Simulation summary

DFT (PBEsol) run on α-molybdenum diboride, under uniaxial strain of +0.5% in the [1-100] direction finished: density of electronic states g(E) within roughly 0.2 eV on either side of the Fermi level = 0.485 states/eV per atom, ⟨v_F⟩ = 6.542 10⁵ m/s, energy difference ΔE with respect to the unstrained lattice = 0.295 meV atom⁻¹, tension-positive uniaxial stress = 2.382 GPa
DD-r2SCANH run on Y3ScO6 in R-3, (10-10) plane strained biaxially by +0.75% finished: theoretical min. direct gap = 7.095 eV
HSE06 hybrid DFT run on P2WO6 in C2/m finished: theoretical min. direct gap = 3.122 eV
r2SCAN+rVV10 run on HfSn2S5Se in Cm, at 1 GPa finished: CBM effective mass = 0.88 mₑ
r2SCAN meta-GGA run on ordered In0.5Ga0.5Se0.25Te0.75 in R3m, (0001) plane strained biaxially by -1.2% finished: a = 4.180 Å, unit-cell parameter c = 41.96 Å, density = 6.520 g cm⁻³, average nearest-neighbor distance ⟨d_NN⟩ = 2.930 Å, d_min(In–first shell) = 2.827 Å, longest In–neighbour distance in the first coordination sphere = 3.097 Å
PET-MAD-S 1.6+D3(BJ) (machine-learned potential) run on C6H5N3OS in P21, at 6 GPa (remark: without LO-TO splitting) finished: ω_max(Γ) = 3227 cm-1
r2SCAN meta-GGA run on MnPd5Sb in P4/mmm finished: c13 = 128.5 GPa, c33 = 197.9 GPa, c44 = 76.49 GPa, maximum local spin moment = 4.343 μB, atomic orbital magnetic moment (most magnetic element) = 0.015 μB, VRH Poisson's ratio = 0.333
r2SCAN meta-GGA run on Lu3CuSnSe7 in P63 finished: direction-averaged hole mass m_h (harmonic mean) = 0.720 mₑ
DFT (PBEsol) run on ordered Hf0.5Zr0.5TiVRu in P-4m2 finished: E_form = -0.24 eV per atom
r2SCAN-L run on PtSSe in R3m, R3m order with 12% unlike pairs (remark: doubtful: it includes the strain energy of another functional's geometry) finished: E − E(R-3m order, 25% unlike pairs) = -0.487 meV atom⁻¹
rev-vdW-DF2 run on ZnGeIn2O5 in P3m1 (remark: doubtful) finished: direction-averaged hole mass m_h (harmonic mean) = 1.615 mₑ
HSE06 hybrid DFT run on chalcopyrite cadmium silicon diarsenide finished: CBM effective mass = 0.08 mₑ
DFT-LDA run on NbMnRuGa in F-43m, -3% biaxial strain in the (001) plane finished: theoretical E_g = 0.00 eV
DFT (PBEsol) run on TiNi2Pt in P4/mmm, +3% biaxial strain in the (001) plane finished: cell volume per atom = 12.8 Å³ per atom
HSE06 hybrid DFT run on ordered Mg0.5Cd0.25Hg0.25Te in I-4, (001) plane strained biaxially by -1.5% finished: a = 6.403 Å, unit-cell parameter c = 13.31 Å, density = 5.307 g cm⁻³, average nearest-neighbor distance ⟨d_NN⟩ = 2.797 Å, d_min(Mg–first shell) = 2.783 Å, longest Mg–neighbour distance in the first coordination sphere = 2.784 Å
evGW0@r2SCAN run on ordered GaTe0.5Se0.5 in Ima2, (001) plane strained biaxially by +1.5% finished: theoretical min. direct gap = 0.707 eV [experimental value: GaTe0.5Se0.5 (alloy, monoclinic, C2/m): band gap 1.8 eV (nanostructure, photoluminescence)]
HSE06 hybrid DFT run on Sc2InTe in R-3m finished: cell volume per atom = 25.0 Å³ per atom
TM run on CdGa2O4 in P-42m (remark: doubtful) finished: direction-averaged hole mass m_h (harmonic mean) = 0.725 mₑ
r2SCAN+rVV10 run on NbNi3 in Pmmn finished: density of electronic states g(E) within roughly 0.2 eV on either side of the Fermi level = 0.617 states/eV per atom
PET-OMat-S (machine-learned potential) run on VRh in Pmma finished: lowest optical phonon frequency at Γ (imaginary shown as negative) = 68.85 cm-1
DFT-LDA run on LaLi3Al2 in P6/mmm, under uniaxial strain of +1% in the [11-20] direction (remark: doubtful: the cells may differ in a second way, such as a distortion that only some of them made, so their differences needn't come from the stated change) finished: density of electronic states g(E) within roughly 0.2 eV on either side of the Fermi level = 0.717 states/eV per atom
r2SCAN meta-GGA run on Hf2TeSe in P-6m2 finished: density of electronic states g(E) within roughly 0.2 eV on either side of the Fermi level = 0.296 states/eV per atom, ⟨v_F⟩ = 4.390 10⁵ m/s
SevenNet-0 (machine-learned potential) run on LaYFe2CSi2 in Cm, -1.2% uniaxial strain along [010] finished: energy difference ΔE with respect to the unstrained lattice = 0.809 meV atom⁻¹, tension-positive uniaxial stress = -1.254 GPa
r2SCAN meta-GGA run on WTa3Co7Cu in P3m1 finished: density of electronic states g(E) within roughly 0.4 eV on either side of the Fermi level = 0.999 states/eV per atom, spin polarisation of the electronic states near the Fermi level = -12.79 %, maximum local spin moment = 1.507 μB
r2SCAN meta-GGA run on niobium trialuminide in Pm-3m finished: K_0 = 134 GPa
r2SCAN+D3(BJ) run on C4H6N2O4 in P-1 finished: cell volume per atom = 8.7 Å³ per atom [experimental value: volume 9.08 Å³/atom (150 K, diffraction)]
HSE06 hybrid DFT run on Ta5CN4 in R-3m, at 4.5 GPa finished: cell volume per atom = 10.5 Å³ per atom
DFT (PBEsol) run on Ti2MnPt2CuSn2 in P-4m2 finished: polycrystalline transverse sound velocity = 2.051 km/s, θ_D from the mean sound velocity = 275.3 K
rev-vdW-DF2 run on stannic selenide in R-3m finished: cell volume per atom = 26.4 Å³ per atom [experimental value: SnSe2 (P-3m1): volume 25.64 Å³/atom (diffraction)]
DFT (PBEsol) run on NaAlS2 in I-42d finished: cell volume per atom = 22.2 Å³ per atom
PET-OMat-S (machine-learned potential) run on ordered Rb0.5Na0.5PbBi in P3m1 (remark: without LO-TO splitting) finished: ω_max(Γ) = 127 cm-1
TM run on LaSnSbO6 in P-31c (remark: doubtful) finished: direction-averaged hole mass m_h (harmonic mean) = 2.832 mₑ